MACE-MPA-0 (machine-learned potential) gives ZrYBa2O6 in C2/m (remark: without LO-TO splitting) a highest zone-center phonon frequency of 664 cm-1.
r2SCAN gives YSc3 in P63/mmc (remark: doubtful) a resistivity from phonons at 300 K (in the basal plane) of 143.2 μΩ cm, a resistivity from phonons at 300 K (along c) of 39.34 μΩ cm, an electron-phonon coupling constant λ of 0.694 and an electrons' mean free path at 300 K of 1.476 nm.
HSE06 predicts that V2GeN in P63/mmc has a volume of 11.4 Å³/atom.
r2SCAN gives HgAg2GeSSe3 in Cm a lattice constant a of 8.244 Å, a lattice constant b of 8.299 Å, a lattice constant c of 7.237 Å, a density of 6.152 g/cm³, a mean distance to the nearest neighbour of 2.410 Å and a β of the conventional cell of 124.3 °.
WC gives Al2GaSb3 in I-4m2 a calculated smallest direct gap of 0.628 eV.
MACE-MPA-0 (machine-learned potential) gives In3Fe2Mn in Cmmm a formation energy of 0.25 eV/atom.
M05-2X gives Al4InN5 in Imm2 a calculated smallest direct gap of 6.636 eV. In experiments on Al0.8In0.2N (alloy, P63mc), the band gap is 4.44 eV (film, in the basal plane, 300 K, spectroscopic ellipsometry).
HSE06 predicts that Y4NS3 in Cmmm has an elastic Debye temperature of 459.8 K.
MACE-MPA-0+D3(BJ) (machine-learned potential) gives SnAl2ZnO6 in P-3m1 an elastic constant C44 of 51.84 GPa and a Poisson's ratio (Hill average) of 0.292.
r2SCAN+SOC gives BiHgRb2 in Cmcm a calculated band gap of 0.00 eV.
PET-OMAD-S (machine-learned potential) predicts that KLi2Cu3P2 in R-3m has a lowest optical phonon at the zone centre (negative if imaginary) of 67.11 cm⁻¹.
rVV10 predicts that MoSbBi in I4/mmm has a formation energy of 0.12 eV/atom.
r2SCAN gives TaPt2 in Cmcm (+0.75% uniaxial strain along [100]) a lowest optical phonon at the zone centre (negative if imaginary) of 49.92 cm⁻¹.
HSE12 predicts that TbFe2B2 in I4/mmm has a net magnetic moment of 1.70 μB/atom.
Tersoff (force field) predicts that hexagonal-diamond Ge in P63/mmc (+3% shear strain between [0001] and [11-20]) has an energy relative to the unstrained cell of 3.394 meV/atom and a shear stress of 1.596 GPa.
OFR2 predicts that Lu2AsBi in R-3m (+2.4% biaxial strain in the (0001) plane) has a volume of 26.0 Å³/atom.
PBEsol predicts that K2NaI3 in P-3m1 has a mean electron effective mass of 0.30 m_e.
LDA gives HfMnSb2 in P-3m1 a calculated band gap of 0.00 eV.
HSE06 predicts that ZnBe2MgS4 in P-42m (+2% biaxial strain in the (001) plane, other dimensions held) (remark: without LO-TO splitting) has a highest zone-center phonon frequency of 541 cm-1.
WC predicts that Mg2CdSe3 in Cmc21 has a volume of 27.3 Å³/atom.
PBEsol gives AuNaF6 in R-3 a formation energy of -1.46 eV/atom.
N12 gives CdLiCs2F6 in I4/mmm a volume of 16.3 Å³/atom.
MACE-MPA-0+D3(BJ) (machine-learned potential) gives HgZnAgI5 in P1 a shear modulus (Hill average) of 5.07 GPa, a Young's modulus (Hill average) of 12.95 GPa, a highest zone-centre vibration of the computed cell of 189.6 cm⁻¹, an energy of mixing from AgHg2I5 and AgZn2I5 in the P1 structure of 3.136 meV/atom, a Poisson's ratio (Hill average) of 0.278 and a longitudinal speed of sound in a polycrystal of 1.729 km/s.
PBEsol predicts that InMg in P4/mmm has a density of states within about 0.2 eV of the Fermi level of 0.390 states/eV per atom, a Drude plasma energy (mean over directions) of 9.632 eV, a Drude plasma energy (in the basal plane) of 9.847 eV, a Drude plasma energy (along c) of 9.186 eV, a resistivity times mean free path, ρλ (mean over directions) of 7.771 10⁻¹⁶ Ω m² and a resistivity times mean free path, ρλ (in the basal plane) of 7.525 10⁻¹⁶ Ω m².